Calculated properties

Within r2SCAN meta-GGA, CaPt8 in I4/mmm is found to have a bulk modulus of 215 GPa.
Within r²SCAN+rVV10, HgGe10 in P6/mmm, #191 is found to have a bulk modulus of 65 GPa.
La6UO12 in R-3 was studied in r2SCAN meta-GGA, where its bulk modulus equals 127 GPa.
ScCu4Ga in F-43m, #216 was studied in DFT-LDA, where its bulk modulus equals 151 GPa.
HgBe2Te3 in Pmn2_1, #31 was studied in r²SCAN+rVV10, where its bulk modulus equals 53 GPa.
CsCo2Al9 in P6/mmm, #191 was studied in r2SCAN meta-GGA, where its bulk modulus equals 78 GPa.
HfTi2Al in I4/mmm, #139 was studied in r2SCAN meta-GGA, where its bulk modulus equals 112 GPa.
La5CSb3 in P6_3/mcm, #193 was studied in r2SCAN meta-GGA, where its bulk modulus equals 60 GPa.
Within r2SCAN meta-GGA, LiN3 in C2/m, #12 is found to have a bulk modulus of 40 GPa. Experiment gives it a bulk modulus of 19.1 GPa (equation of state).
Within r2SCAN meta-GGA, CaTa8O18F6 in Pmmm, #47 is found to have a bulk modulus of 97 GPa.
In2SiO5 in Pnnm was studied in r2SCAN meta-GGA, where its bulk modulus equals 114 GPa.
Within r²SCAN+rVV10, Bi12AlO20 in I23 is found to have a bulk modulus of 69 GPa.
NiS2O7 in P2_1, #4 was studied in r²SCAN+U, where its bulk modulus equals 42 GPa.
Sc5Zr7Ni8Cu4Sn12 in Cm, #8 was studied in r2SCAN meta-GGA, where its bulk modulus equals 115 GPa.
Within r2SCAN meta-GGA, TlLaO2 in R-3m, #166 is found to have a bulk modulus of 78 GPa.
Mg6SiO8 in Fm-3m was studied in r2SCAN meta-GGA, where its bulk modulus equals 159 GPa.